First-principles data

When CoNi2 (space group P-3m1) is calculated with PET-OMat-S (machine-learned potential), the B_0 is 194 GPa.
When Au3Ag (space group C2/m) is calculated with PBEsol, the a-axis lattice constant is 9.569 Å, the lattice constant b is 2.860 Å and the lattice constant c is 5.008 Å.
When a BiAs(100) slab (space group C2/m) (7.2 Å thick) is calculated with PBE, the DOS within ~0.2 eV of E_F is 0.229 states/eV per atom.
When a 2D sheet of α-MgCl2 (space group R-3m) (2 ML) is calculated with HSE06@PBE, the calculated E_g is 7.3 eV. Experimentally, bulk MgCl2 (R-3m) has a band gap of 9.2 eV.
When a Te(0001) slab (space group P3_121) (10.0 Å thick) is calculated with r²SCAN, the work function is 4.6 eV. Experiment gives Te (P3121) a work function of 4.95 eV.
When a 2D sheet of WS2 (space group P6_3/mmc) (layer number N = 1) is calculated with PBE, the electron affinity χ is 3.6 eV. In experiments on WS2 (R3m), the electron affinity is 3.62 eV (film, 1 layer, inverse photoemission with UPS).
We ran SCAN on an AlVO4(100) slab (space group I-4m2) (7.4 Å thick) and found that its IP is 8.4 eV.
When ordered CdSe0.5S0.5 (space group P-4m2) is calculated with Stillinger-Weber (force field), the maximum zone-centre phonon frequency ω_max of the modelled cell is 368.2 cm^-1 and the alloy formation enthalpy from the F-43m parent compounds CdSe and CdS is 5.056 meV per atom.
When Si2N2O (space group Cmc21) is calculated with HSE06@PBE, the calculated max. energy gap near E_F is 6.399 eV and the calculated energy gap between occupied and unoccupied states is 6.399 eV.
When a MnFeGaBi(100) slab (space group Pmn2_1) (6.2 Å thick) is calculated with PBEsol, the surface energy σ is 1.2 J/m².
When a Ni2AuSn(001) slab (space group Cmcm) (6.4 Å thick) is calculated with vdW-DF-cx (remark: doubtful: it includes the strain energy of another functional's geometry), the surface energy σ is 1.6 J/m².
When the (001) surface of GeSiO4 (space group P21/c) (9.4 Å film) is calculated with r²SCAN, the IP is 7.6 eV.
When AlBNP (space group P3m1) is calculated with PBE+D3(BJ), the a-axis lattice constant is 3.162 Å and the lattice constant c is 6.487 Å.
When a sheet of WSeTe (space group P63mc) (2 layers) is calculated with CHGNet 0.3.0+D3(BJ) (machine-learned potential), the cleaving energy is 0.6 J/m².
When bismuth on the tin site in CdSnO3 (space group R32) (sublattice concentration 1/6) is calculated with PBE (remark: doubtful), the net spin magnetisation per cell is 0.096 μ_B and the maximum spin magnetic moment on a single atom is 0.015 μ_B.
When Cu3TaSeS3 (space group R3m) is calculated with rev-vdW-DF2 (remark: doubtful: it includes the strain energy of another functional's geometry), the alloy formation enthalpy from the P-43m parent compounds Cu3TaS4 and Cu3TaSe4 is -4.618 meV per atom.